Calculated properties

Crystal	Symmetry	Method	Atomic volume [Å³/atom]	experimental value
YCBr	C2/m	r²SCAN+D4	22	-
HgAsP$_3$	P3m1, trigonal	r²SCAN+rVV10	23	-
RbCuTeS$_3$	P2$_1$/c, monoclinic	r²SCAN+rVV10	25	-
CsK$_8$Br	R3m, rhombohedral	optB86b-vdW	66	-
2H-tantalum(IV) sulfide	P6$_3$/mmc, hexagonal	vdW-DF3-opt2	19	volume 19.18 Å³/atom (diffraction)
magnesium thioindate	Fd$\bar{3}$m, cubic	r2SCAN meta-GGA	22	volume 21.80 Å³/atom (diffraction)
MgAl$_2$SiAs$_4$	I$\bar{4}$, tetragonal	r2SCAN meta-GGA	23	-
KLuPt$_2$	R$\bar{3}$m, rhombohedral	r²SCAN+rVV10	26	-
ordered Sr$_{0.25}$Ca$_{0.75}$AlSi	P$\bar{6}$m2, hexagonal	r2SCAN meta-GGA	23	-
W4SiO12	C2/c	r²SCAN+U	17	-
MnBe$_2$	Fd$\bar{3}$m, cubic	r2SCAN meta-GGA	9	-
Au$_2$TeI$_6$	C2/c, monoclinic	r²SCAN+rVV10	39	-
MoRe2Os	Pmm2	r2SCAN meta-GGA	15	-
HgGaSi$_5$As$_3$	P1, triclinic	r²SCAN+rVV10	22	-
BaCaMgWN$_4$	Pca2$_1$, orthorhombic	r2SCAN meta-GGA	16	-
NaBa$_2$CaHf$_3$TaO$_{12}$	P1, triclinic	r2SCAN meta-GGA	14	-